Computed values

[r2SCAN meta-GGA] Li3Ag4Cd6In7S20 (space group No. 82): ε∞ (r2SCAN) = 6.26
[r2SCAN+U] magnesium iron molybdenum oxide (Mg8FeMo15O32) (space group No. 166): bulk modulus B = 159 GPa
[HSE06 hybrid DFT] zinc hafnium vanadium oxide (ZnHf3V8O24) (space group No. 2) (remark: the magnetic order is undecided): highest magnetic moment on any atom = 0.72 μ_B, magnetization = 0.14 T, E(lowest non-FM order) − E(FM) = -0.4 meV per magnetic atom
[r2SCAN meta-GGA] titanium iridium tin oxide (Ti3Ir2SnO) (space group No. 227): formation energy = -1.31 eV atom⁻¹
[r2SCAN meta-GGA] calcium hafnium zirconium nitride (Ca3Hf5Zr2N10) (space group No. 12): average volume per atom = 12.4 Å3/atom
[r2SCAN+rVV10] cubic perovskite RbNbO3: theoretical density = 5.74 g/cm³, energy above the convex hull of competing phases = 17 meV per atom, E_coh per atom = 5.98 eV atom⁻¹
[r2SCAN+rVV10] lanthanum ruthenium boride (LaRu2B2) (space group No. 70), (111)-oriented surface: γ_surf = 1.88 J m-2
[r2SCAN meta-GGA] Pr10Ge6O27 (001) (space group No. 1): γ_surf = 1.03 J m-2
[r2SCAN meta-GGA] intermetallic TiPd8 (411) (space group No. 139): WF = 4.80 eV
[r2SCAN meta-GGA] titanium manganese silicide (TiMnSi4) (space group No. 22): bulk modulus B = 134 GPa
[r2SCAN meta-GGA] intermetallic Co3Ni2Pt (space group No. 2): highest magnetic moment on any atom = 2.04 μ_B, magnetization = 1.26 T, absolute spin polarisation at the Fermi level = 68 %, E(lowest non-FM order) − E(FM) = 35 meV per magnetic atom
[r2SCAN meta-GGA] potassium protactinium scandium phosphide (KPa2ScP4) (space group No. 166), (0001)-oriented surface: WF = 1.50 eV
[r2SCAN+rVV10] actinium telluride (AcTe3) (space group No. 63), (010)-oriented surface: γ_surf = 0.17 J m-2
[r2SCAN meta-GGA] orthorhombic SrSnO3 (space group No. 62): theoretical density = 6.37 g/cm³, energy above the convex hull of competing phases = -39 meV per atom, E_coh per atom = 5.20 eV atom⁻¹ [observed: density = 6.434 g/cm³ (perovskite, from unit-cell volume)]
[r2SCAN meta-GGA] TaNbN2 (space group P-6m2), face: (0 0 1): surface energy of the most stable (001) termination = 3.45 J m-2, WF of the (001) termination with the lowest surface energy = 5.51 eV
[G₀W₀@r2SCAN (with r2SCAN's spin-orbit coupling added)] barium tantalum selenide (Ba4Ta2Se9) (space group No. 15): computed lowest direct G₀W₀ quasiparticle gap including SOC = 2.04 eV, computed G0W0+SOC direct–fundamental gap difference = 0.05 eV
[r2SCAN meta-GGA] D03 Cu3Al (111): γ_surf = 1.84 J m-2
[r2SCAN meta-GGA] Sr4Ti3GeO12 (space group No. 123): average volume per atom = 11.7 Å3/atom
[r2SCAN meta-GGA] intermetallic Hf2TiTa5Au2 (space group No. 51): bulk modulus B = 168 GPa
[a learned potential, on slabs that it relaxed and DFT didn't] CaDyRu2Si2 (space group P4/nmm): weighted surface energy ⟨γ⟩ from the Wulff construction (slabs optimised with an ML potential, not with DFT) = 1.13 J m-2, area fraction of the dominant facet family in the Wulff shape (MLIP-relaxed slabs, no DFT relaxation) = 56 %, flatness of the Wulff polyhedron based on surface slabs relaxed only with a machine-learned force field = 2.73, elongation of the equilibrium crystal shape from slabs relaxed with a machine-learned potential rather than DFT = 1, sphericity Ψ of the Wulff construction from slabs optimized with a machine-learned interatomic potential and not with DFT = 0.78
[r2SCAN meta-GGA] Ti4C2S3 (space group No. 194): average volume per atom = 14.2 Å3/atom
[r2SCAN+U] La2CrO6 (space group C2/c): theoretical density = 5.51 g/cm³, energy above the convex hull of competing phases = -81 meV per atom
[r2SCAN meta-GGA] silver tantalum telluride (Ag3TaTe4) (space group No. 215): ε∞ (r2SCAN) = 6.36
[r2SCAN meta-GGA] palladium zinc arsenide (Pd30Zn4As) (space group No. 12) (remark: the magnetic order is undecided): highest magnetic moment on any atom = 0.22 μ_B, magnetization = 0.10 T, absolute spin polarisation at the Fermi level = 29 %, E(lowest non-FM order) − E(FM) = 0.0 meV per magnetic atom
[r2SCAN meta-GGA] intermetallic ScZrFe4 (space group No. 216): formation energy = -0.21 eV atom⁻¹
[r2SCAN+rVV10] CsRbPdGe2 (space group P-1), (011) surface: WF = 1.50 eV
[r2SCAN+rVV10] cesium tin selenide (CsSn3Se6) (space group No. 162): mean surface energy of the equilibrium morphology = 0.28 J m-2, flatness of the equilibrium crystal shape = 1.43, Wulff shape elongation = 1, Wadell sphericity of the Wulff polyhedron = 0.92, formation energy E_f of 5 nm NPs = -0.556 eV atom⁻¹
[r2SCAN meta-GGA] titanium ruthenium iridium germanide (Ti2RuIr2Ge2) (space group No. 122): formation energy = -0.80 eV atom⁻¹
[derived from HSE06, and from the study of self-trapping (r2SCAN, with the carrier's self-interaction removed), with any spin-orbit correction] CsTeOF5 (space group No. 1): computed band gap (including any spin-orbit correction) minus the self-trapped hole level depth = 1.95 eV
[HSE06 hybrid DFT] SrLaAlGeO6 (space group No. 216): computed direct gap Eg^dir = 5.33 eV, computed energy gap including spin-orbit interaction = 5.32 eV, theoretical density = 6.44 g/cm³, energy above the convex hull of competing phases = 57 meV per atom
[r2SCAN meta-GGA] cubic Hf3N4 (space group I-43d): average volume per atom = 10.8 Å3/atom [observed: volume = 10.75 Å³/atom (diffraction)]
[r2SCAN meta-GGA] intermetallic Hf3Ti2TaPd8 (space group No. 123): formation energy = -0.65 eV atom⁻¹